Calculated properties

Q: What does PBE+U give for spinel cadmium thiochromite (Fd-3m)?
A: The V/N is 20.0 Å³ per atom.
Experimentally, it has a volume of 19.05 Å³/atom (diffraction).

Q: What does revPBE+D3 give for TmFeO3 (thulium orthoferrite) (Pnma)?
A: The ε_inf is 11.6.

Q: What does r²SCAN0 give for hcp elemental gadolinium?
A: The bulk modulus B0 is 39 GPa.
In experiments on it, the bulk modulus is 39 GPa.

Q: What does r²SCANh give for Ag8GeS6 (Pna21)?
A: The computed direct gap Eg^dir is 1.54 eV.
In the lab, Ag8GeS6 (Pna21) shows a band gap of 1.39 eV (single crystal, photocurrent quantum yield spectra).

Task: estimate the RPBE result for wurtzite cuprous hydride.
Answer: isotropic shear modulus 31.8 GPa, aggregate Young's modulus 86.1 GPa, polycrystalline Poisson's ratio ν 0.354, elastic constant C11 140 GPa, elastic constant C12 77.2 GPa and elastic constant C13 77.1 GPa

Task: estimate the r²SCANh result for CsTmZnTe3 (Cmcm).
Answer: formation enthalpy -1.35 eV per atom

Q: What does rev-vdW-DF2 give for Ni31Si12 (P321)?
A: The V/N is 10.9 Å³ per atom.
In experiments on it, the volume is 11.01 Å³/atom (diffraction).

Task: estimate the DD-r²SCANH with spin-orbit coupling result for demicheleite-(Cl) (BiSCl) (Pnma) (on the r2SCAN+rVV10 structure).
Answer: computed direct gap Eg^dir 2.30 eV
As measured, it has a band gap of 1.89 eV (SbSI type).